Calculated properties

According to r²SCAN+D3, ordoñezite (ZnSb2O6) has an energy of formation of -1.6 eV/atom.
According to HSE06+D3, spinel CdTm2S4 has an energy of formation of -1.9 eV/atom.
At the r²SCAN-L level, rhombohedral BiI3 shows an energy of formation of -0.5 eV/atom. As measured, it has a formation enthalpy of -150.6 kJ/mol (298.15 K, quoted from Cubicciotti).
At the rev-vdW-DF2 level, LiF (Fm-3m, no. 225) shows an energy of formation of -3.1 eV/atom. Experiment gives it a formation enthalpy of -616 kJ/mol (298.15 K).
At the vdW-DF3-opt2 level, C40 TaSi2 (P6422, no. 181) shows an energy of formation of -0.5 eV/atom. In experiments on it, the formation enthalpy is -28 kcal/mol (C40).
According to revTPSS, ScF3 (Pm-3m) has an energy of formation of -3.9 eV/atom. In experiments on it, the formation enthalpy is -1629.2 kJ/mol (298 K).
According to BEEF-vdW, AlH3 (R-3c) has an energy of formation of 0.0 eV/atom. As measured, it has a formation enthalpy of -11.4 kJ/mol, or -0.0295 eV per atom (by calorimetry).
At the BLYP level, natalyite (VNaSi2O6) shows an energy of formation of -2.6 eV/atom.
At the DFT-LDA level, EuO (Fm-3m) shows an energy of formation of -3.2 eV/atom. In experiments on it, the formation enthalpy is -592 kJ/mol (298 K).
At the r2SCAN meta-GGA level, hexagonal TaB2 shows an energy of formation of -0.7 eV/atom. Experiment gives TaB2 (P6/mmm) a formation enthalpy of -52 kcal/mol (AlB2 type, 298 K).
At the DFT (PBEsol) level, double perovskite FeNaCs2Cl6 shows an energy of formation of -1.5 eV/atom.
According to DFT (PBE), ZnHoCsTe3 (Cmcm, no. 63) has an energy of formation of -1.1 eV/atom.